{"compound": "Cu2 In2 Mg1 S5", "space_group": "C222_1", "method": "DFT (r2SCAN)", "mean atomic volume [Å³ per atom]": 22}
{"compound": "Al2 Bi1 P1", "space_group": "I-42d", "method": "r2SCAN+rVV10", "mean atomic volume [Å³ per atom]": 25}
{"compound": "FeSb2", "space_group": "Pnnm", "system": "no spin", "method": "DFT (r2SCAN)", "mean atomic volume [Å³ per atom]": 20, "experimental value": "FeSb2 (Pnnm): volume 20.32 Å³/atom (diffraction)"}
{"compound": "Ag1 In1 Mg2 Te4", "space_group": "I-42m", "method": "DFT (r2SCAN)", "mean atomic volume [Å³ per atom]": 34}
{"compound": "Ag1 F3 Li1", "space_group": "Cmmm", "method": "DFT (r2SCAN)", "mean atomic volume [Å³ per atom]": 12}
{"compound": "ScIn7", "space_group": "P4/mmm", "method": "DFT (r2SCAN)", "mean atomic volume [Å³ per atom]": 25}
{"compound": "Ge1 Si1 Ti1", "space_group": "Cmcm", "method": "DFT (r2SCAN)", "mean atomic volume [Å³ per atom]": 15}
{"compound": "Fe1 Mn6 N2 Zn1", "space_group": "P4/mmm", "method": "DFT (r2SCAN)", "mean atomic volume [Å³ per atom]": 12}
{"compound": "Na3 Ni2 O5", "space_group": "P-1", "method": "r2SCAN+U", "mean atomic volume [Å³ per atom]": 10}
{"compound": "Os3 Tc1", "space_group": "P6_3/mmc", "method": "DFT (r2SCAN)", "mean atomic volume [Å³ per atom]": 14}
{"compound": "Fe1 Ga1 Mn1", "space_group": "Pnma", "method": "DFT (r2SCAN)", "mean atomic volume [Å³ per atom]": 13}
{"compound": "Hg4 S6 Si1", "space_group": "Cc", "method": "DFT (r2SCAN)", "mean atomic volume [Å³ per atom]": 24, "experimental value": "volume 22.96 Å³/atom (diffraction)"}
{"compound": "Bi2 Pb2 Po2 S3", "space_group": "P-3m1", "method": "r2SCAN+rVV10", "mean atomic volume [Å³ per atom]": 30}
{"compound": "wolframite indium orthoniobate", "method": "DFT (r2SCAN)", "mean atomic volume [Å³ per atom]": 12, "experimental value": "volume 11.96 Å³/atom (diffraction)"}
{"compound": "Tl2HgGeTe4", "space_group": "I-42m", "method": "r2SCAN+rVV10", "mean atomic volume [Å³ per atom]": 32, "experimental value": "volume 30.85 Å³/atom (175 K, diffraction)"}
{"compound": "strontium diazide (Sr(N3)2)", "space_group": "Fddd", "method": "hybrid DFT (HSE06)", "mean atomic volume [Å³ per atom]": 15}
{"compound": "lanthanum ferroborate (LaFe3(BO3)4)", "space_group": "R32", "method": "r2SCAN+U", "mean atomic volume [Å³ per atom]": 10, "experimental value": "volume 10.09 Å³/atom (diffraction)"}
{"compound": "Li2 Ni3 Zn4", "space_group": "P-3m1", "method": "DFT (r2SCAN)", "mean atomic volume [Å³ per atom]": 12}
{"compound": "Ge3 Mn5", "space_group": "P6_3/mcm", "method": "DFT (r2SCAN)", "mean atomic volume [Å³ per atom]": 14}
{"compound": "Co1 Si1 Ti1", "space_group": "Pnma", "system": "no spin", "method": "DFT (r2SCAN)", "mean atomic volume [Å³ per atom]": 13}
{"compound": "Ba8 Hf1 O24 Ti7", "space_group": "I4mm", "method": "DFT (r2SCAN)", "mean atomic volume [Å³ per atom]": 13}
{"compound": "aluminium arsenite (AlAsO3)", "space_group": "R-3", "method": "hybrid DFT (HSE06)", "mean atomic volume [Å³ per atom]": 14}
{"compound": "B4 Co2 Nb1", "space_group": "Immm", "method": "DFT (r2SCAN)", "mean atomic volume [Å³ per atom]": 8}
{"compound": "F1 Nb2 O6 Sb1", "space_group": "Imma", "method": "DFT (r2SCAN)", "mean atomic volume [Å³ per atom]": 14}
{"compound": "Cu1 Ge1 N1 O1", "space_group": "Pmc2_1", "method": "DFT (r2SCAN)", "mean atomic volume [Å³ per atom]": 13}
{"compound": "Al2 Co1 Mn1", "space_group": "P4/mmm", "method": "DFT (r2SCAN)", "mean atomic volume [Å³ per atom]": 12}
{"compound": "Mn2Pd3", "space_group": "I4/mmm", "method": "DFT (r2SCAN)", "mean atomic volume [Å³ per atom]": 15}
{"compound": "Al5 Nd3 Ni2", "space_group": "P4/mbm", "method": "DFT (r2SCAN)", "mean atomic volume [Å³ per atom]": 20}
{"compound": "Br3 Cs2 Li1", "space_group": "Cmcm", "method": "r2SCAN+rVV10", "mean atomic volume [Å³ per atom]": 35}
{"compound": "Ga6 Ti1", "space_group": "P6_3/mmc", "method": "DFT (r2SCAN)", "mean atomic volume [Å³ per atom]": 17}
{"compound": "C15 HfZn2", "space_group": "Fd-3m", "method": "DFT (r2SCAN)", "mean atomic volume [Å³ per atom]": 16, "experimental value": "volume 16.34 Å³/atom (diffraction)"}
{"compound": "C7H7N2SBr", "space_group": "C2/c", "method": "r2SCAN+D4", "mean atomic volume [Å³ per atom]": 12}